DFT results

We ran DFT-r2SCAN on ZrGeO₄ [No. 65] and found that its atomic volume is 11 A^3/atom. Experimentally, ZrGeO4 (I41/a) has a volume of 10.41 Å³/atom (diffraction).
We ran DFT-PBE on Pd₄S [No. 114] and found that its calculated bandgap is 0.0 eV.
When a neutral Si-site vacancy (site 4 of 5) in Ge₇Si₅ [No. 156] (48-atom cell, Si-rich growth conditions) is calculated with DFT-PBEsol (remark: doubtful), the defect formation enthalpy ΔH_f is 2.1 eV.
When Y₇ScIn₄N₁₂ [No. 139] is calculated with DFT-r2SCAN, the theoretical density is 6.490 g/cm³, the mean nearest-neighbour distance is 2.369 Å, the cell length a is 4.802 Å, the lattice parameter c is 28.73 Å, the mean nearest-neighbour (NN) distance of scandium for a coordination number of 6 is 2.366 Å and the mean nearest-neighbour (NN) distance of yttrium for a coordination number of 6 is 2.400 Å.
When substitutional Sb on the Sn site (site 2 of 2) in ordered Sn₀.₂Ge₀.₂Si₀.₆ [No. 160] (1/6 substitution) is calculated with DFT (LDA) (remark: doubtful: it includes the strain energy of another functional's geometry), the energy of substitution is 0.6 eV.
When ordered W₀.₅Mo₀.₅Si₂(1 0 0) surface [No. 12] (11.7-Å-thick slab) is calculated with MACE-MPA-0 (machine-learned potential), the E_surf is 2.2 J/m2.
When substitutional Ga on the Ge site (site 3 of 9) in ordered Ge₀.₉Si₀.₁ [No. 8] (1/27 substitution) is calculated with LAK (remark: doubtful: it includes the strain energy of another functional's geometry), the energy of substitution is 0.2 eV.
We ran PBE+D3(BJ) on an isolated sheet of Sb₂SSeTe [No. 160] (1L) (remark: doubtful) and found that its electron affinity χ is 4.9 eV.